First-principles data

We ran MACE-MPA-0 (machine-learned potential) on HgLi₆O₄ in P4₂/nmc (remark: doubtful: the cell is unstable against strain in DFT) and found that its elastic constant C44 is 16.18 GPa, its Poisson's ratio (Hill average) is 0.334, its longitudinal speed of sound in a polycrystal is 5.025 km/s, its transverse speed of sound in a polycrystal is 2.508 km/s and its elastic Debye temperature is 383.1 K.
We ran PET-MAD-S 1.6 (machine-learned potential) on a sheet of SSeZr (remark: without LO-TO splitting) and found that its top optical phonon is 318 cm⁻¹.
When a sheet of gallium selenide (+2.4% equibiaxial in-plane strain) is calculated with DFT-PBEsol (remark: without LO-TO splitting), the top optical phonon is 296 cm⁻¹.
When AlC₂Mn₆Zn in P4/mmm is calculated with DFT-PBEsol, the density is 6.871 g/cm³, the mean distance to the nearest neighbour is 2.040 Å, the lattice constant a is 3.768 Å, the lattice constant c is 7.591 Å and the mean distance from the Al site to its 12 nearest neighbours is 2.645 Å.
We ran DFT-PBE on Cl₂HfP₂Pt in P2/m and found that its calculated band gap is 0.00 eV.
We ran RPBE on AgAuCd₄Li₂ in R3m and found that its density of states within about 0.2 eV of the Fermi level is 0.291 states/eV per atom.
When wurtzite GaP in P63mc is calculated with GFN1-xTB (tight binding), the volume is 22.5 Å³ per atom. As measured, GaP (F-43m) has a volume of 20.24 Å³/atom (diffraction).
We ran DFT-PBE on AgTi₂ in I4/mmm and found that its density of states within about 0.2 eV of the Fermi level is 0.697 states/eV per atom and its mean Fermi velocity is 3.392 10⁵ m/s.
When delta-hafnium nitride is calculated with RPBE (remark: doubtful: it includes the strain energy of another functional's geometry), the energy of formation is -1.74 eV per atom. Experiment gives it a formation enthalpy of -88.2 kcal/mol (B1, 298 K).
When GeS₄Si in I4̄ (under biaxial strain of -1% in the (001) plane) is calculated with HSE06@PBE, the calculated band gap is 3.36 eV.
When Ag2InSn in Cmmm (-2% biaxial strain in the (010) plane) is calculated with DFT-r2SCAN, the longest distance from Sn to its first shell of neighbours is 3.092 Å and the strain normal to the (010) plane is 1.834 %.
When bcc antimony is calculated with CHGNet 0.3.0 (machine-learned potential), the volume is 27.4 Å³ per atom. As measured, Sb (R-3m) has a volume of 30.14 Å³/atom (diffraction).
When AuCoSe₂ in Amm2 is calculated with SevenNet-0 (machine-learned potential) (remark: doubtful: it relaxed to a cell whose proportions differ from the given one's by over 8%), the energy of formation is 0.08 eV per atom.
We ran DFT-HSE06 on a sheet of Sb4S3SeTe2 (+4% uniaxial strain along a shortest lattice vector, other dimensions held) and found that its calculated smallest direct gap is 1.317 eV.
When CrMo₂N₄Ta in P6̄m2 (uniaxial [112̄0] strain of -2.25%) is calculated with DFT-r2SCAN, the volume is 9.6 Å³ per atom.
When InN₄Sc₂Y in P2/m (under biaxial strain of +2.4% in the (001) plane) is calculated with DFT-r2SCAN, the mean electron mass is 0.34 electron masses.